PBE+D3(BJ) gives PtSeTe (P3m1, No. 156) an a of 3.926 Å, a lattice parameter c of 4.895 Å, a density of 10.21 g/cm³ and a mean nearest-neighbor separation of 2.611 Å.
PBE predicts that Sr2Co2O5 (P4/mmm, No. 123) (spin polarization neglected) has an a of 5.376 Å, a lattice parameter c of 3.784 Å, a density of 5.666 g/cm³ and a mean nearest-neighbor separation of 2.041 Å.
r2SCAN predicts that InAl3P2As2 (Pmm2, No. 25) has an a of 4.005 Å, a lattice constant b of 4.017 Å, a lattice parameter c of 11.37 Å, a density of 3.699 g/cm³, a mean nearest-neighbor separation of 2.427 Å and a minimum distance from As to its nearest neighbors of 2.443 Å.
PBEsol predicts that CrTi2HfN4 (Pmmm, No. 47) (under biaxial strain of -1% in the (001) plane) has an a of 2.995 Å, a lattice constant b of 4.252 Å, a lattice parameter c of 5.993 Å, a density of 8.315 g/cm³, a mean nearest-neighbor separation of 2.074 Å and a minimum distance from Ti to its nearest neighbors of 2.055 Å.
rev-vdW-DF2 gives In2B4N3P3 (P3m1, No. 156) an a of 2.949 Å.
PBEsol gives Hf5CuSn3 (P63/mcm) an a of 8.485 Å, a lattice parameter c of 5.751 Å, a density of 12.15 g/cm³, a mean nearest-neighbor separation of 2.785 Å, a minimum distance from Sn to its nearest neighbors of 2.905 Å and a d_max from Sn to its first coordination shell of 3.586 Å. When it is measured, a = 8.51 Å (X-ray powder diffraction).
LDA gives La2FeAlO6 (P4/mmm) an a of 3.748 Å, a lattice parameter c of 7.544 Å, a density of 7.154 g/cm³ and a mean nearest-neighbor separation of 2.028 Å.
PBEsol gives Co5Ge2Si3 (P4/mmm) (+0.75% biaxial strain in the (001) plane) an a of 2.770 Å, a lattice parameter c of 14.47 Å, a density of 7.841 g/cm³, a mean nearest-neighbor separation of 2.400 Å, a minimum distance from Si to its nearest neighbors of 2.347 Å and a d_max from Si to its first coordination shell of 2.408 Å.
PBE+D3(BJ) gives TaSe2 (P63/mmc) (+0.75% biaxial strain in the (0001) plane) an a of 3.451 Å, a lattice parameter c of 12.66 Å, a density of 8.621 g/cm³, a mean nearest-neighbor separation of 2.601 Å, a minimum distance from Se to its nearest neighbors of 2.601 Å and a d_max from Se to its first coordination shell of 2.601 Å. Experimentally, unstrained TaSe2 (2H, P63/mmc) has a = 3.42 Å and a density of 8.66 g/cm³.
PBE gives Ta2NbCrN4 (P3m1) an a of 3.151 Å, a lattice parameter c of 11.60 Å, a density of 9.374 g/cm³, a mean nearest-neighbor separation of 1.954 Å, a minimum distance from Cr to its nearest neighbors of 1.871 Å and a d_max from Cr to its first coordination shell of 1.941 Å.
PBEsol gives Ca3Ag3SbPAs (P-6, No. 174) an a of 7.158 Å, a lattice parameter c of 4.304 Å, a density of 5.838 g/cm³, a mean nearest-neighbor separation of 2.790 Å, a minimum distance from Sb to its nearest neighbors of 2.810 Å and a d_max from Sb to its first coordination shell of 3.113 Å.
PBEsol gives Li2Br3 (R-3c, No. 167) (at 8 GPa) an a of 6.313 Å, a lattice parameter c of 15.88 Å, a density of 4.611 g/cm³, a mean nearest-neighbor separation of 2.438 Å, a minimum distance from Br to its nearest neighbors of 2.438 Å and a d_max from Br to its first coordination shell of 2.543 Å.
r2SCAN predicts that Cd2Zn4S3Te3 (Cm, No. 8) (under biaxial strain of +1% in the (001) plane) has an a of 13.99 Å, a lattice constant b of 4.222 Å, a lattice parameter c of 11.70 Å, a density of 5.144 g/cm³, a mean nearest-neighbor separation of 2.468 Å and a minimum distance from Te to its nearest neighbors of 2.601 Å.
PBEsol predicts that Zr4Al2CN (P-3m1, No. 164) has an a of 3.264 Å, a lattice parameter c of 14.35 Å, a density of 5.579 g/cm³ and a mean nearest-neighbor separation of 2.444 Å.
PBE gives CoPd (C2/m, No. 12) (under biaxial strain of -0.5% in the (100) plane) an a of 8.983 Å, a lattice constant b of 2.668 Å, a lattice parameter c of 4.548 Å, a density of 10.36 g/cm³, a mean nearest-neighbor separation of 2.533 Å and a minimum distance from Co to its nearest neighbors of 2.459 Å.
PBEsol predicts that InGa3N4 (Cm, No. 8) (under biaxial strain of +3% in the (100) plane) has an a of 11.99 Å, a lattice constant b of 3.364 Å, a lattice parameter c of 5.849 Å, a density of 6.115 g/cm³, a mean nearest-neighbor separation of 1.986 Å and a minimum distance from Ga to its nearest neighbors of 1.940 Å.
PBE+D3(BJ) predicts that VSn3S8 (P2/m, No. 10) (uniaxial strain ε = -2.4% along [010]) has an a of 6.331 Å, a lattice constant b of 3.482 Å, a lattice parameter c of 11.36 Å, a density of 4.402 g/cm³, a mean nearest-neighbor separation of 2.480 Å and a minimum distance from S to its nearest neighbors of 2.372 Å.
PBEsol gives wurtzite CdS (P63mc) (+1% uniaxial strain along [11-20]) an a of 4.114 Å, a lattice parameter c of 6.686 Å, a density of 4.861 g/cm³, a mean nearest-neighbor separation of 2.519 Å, a minimum distance from Cd to its nearest neighbors of 2.519 Å and a d_max from Cd to its first coordination shell of 2.525 Å. Experimentally, unstrained CdS (greenockite, hexagonal, P63mc) has a density of 4.82 g/cm³. Experimentally, unstrained CdS (hexagonal, P63mc) has a = 4.137, c = 6.716 Å.
PBE gives Sr2RuNbO6 (P4/mmm, No. 123) (uniaxial strain ε = -1% along [110]) an a of 4.023 Å, a lattice parameter c of 7.983 Å, a density of 5.980 g/cm³, a mean nearest-neighbor separation of 2.135 Å, a minimum distance from Sr to its nearest neighbors of 2.708 Å and a d_max from Sr to its first coordination shell of 2.965 Å.
PBE+U predicts that Na2Bi2Fe2O7 (P-3m1, No. 164) has an a of 5.965 Å and a lattice parameter c of 8.019 Å.
PBE+D3(BJ) predicts that Al4Se3S (P3m1, No. 156) (under biaxial strain of -0.5% in the (0001) plane) has an a of 3.667 Å, a lattice parameter c of 16.15 Å, a density of 3.328 g/cm³, a mean nearest-neighbor separation of 2.414 Å, a minimum distance from Se to its nearest neighbors of 2.436 Å and a d_max from Se to its first coordination shell of 2.437 Å.
rev-vdW-DF2 predicts that CrTaS4 (P-6m2, No. 187) (at 0.5 GPa) has an a of 3.187 Å, a lattice parameter c of 11.95 Å, a density of 5.707 g/cm³ and a mean nearest-neighbor separation of 2.387 Å.
rVV10 predicts that Al2B2N3As (Pmm2, No. 25) (at 8 GPa) has an a of 3.006 Å, a lattice constant b of 6.054 Å, a lattice parameter c of 5.282 Å, a density of 3.326 g/cm³, a mean nearest-neighbor separation of 1.681 Å and a minimum distance from As to its nearest neighbors of 1.907 Å.
PBEsol predicts that LuNi2B2C (I4/mmm, No. 139) has an a of 3.431 Å, a lattice parameter c of 10.47 Å, a density of 8.783 g/cm³ and a mean nearest-neighbor separation of 1.834 Å. As measured, it has a = 3.472 Å (298 K).